First-principles data

[r²SCAN] TlCa₂BiO₆ in R3: energy of formation = -1.90 eV/atom
[r²SCAN] samarium aluminate (SmAlO₃) in Pnma: energy of formation = -3.61 eV/atom; vs experiment: formation enthalpy -3.7104 eV/atom (perovskite, 298 K)
[r2SCAN+rVV10] monoclinic sodium carbonate: energy of formation = -1.91 eV/atom; vs experiment: formation enthalpy -1131 kJ/mol (298 K)
[r²SCAN] Mg₃ZnGaTaO₈ in R3m: energy of formation = -2.66 eV/atom
[HSE06+D3] scandium oxyiodide (ScOI) in C2/m: energy of formation = -2.78 eV/atom
[r²SCAN] LaIr₂B₂C in I4/mmm: energy of formation = -0.64 eV/atom
[GGA-PBE] Lu₃Zr in I4/mmm: energy of formation = 0.07 eV/atom
[r²SCAN] Os₂TiSi in Fm3̄m: energy of formation = -0.70 eV/atom
[r²SCAN] LiInSe2 in R-3m: energy of formation = -0.99 eV/atom
[r2SCAN+rVV10] AcAlN2 in P21/c: energy of formation = -1.54 eV/atom
[r²SCAN] AcPt₂Si in Cmcm: energy of formation = -1.20 eV/atom
[r²SCAN] NaCl-type silver fluoride: energy of formation = -1.14 eV/atom; vs experiment: formation enthalpy -205 kJ/mol (at 298 K, from a thermochemical table)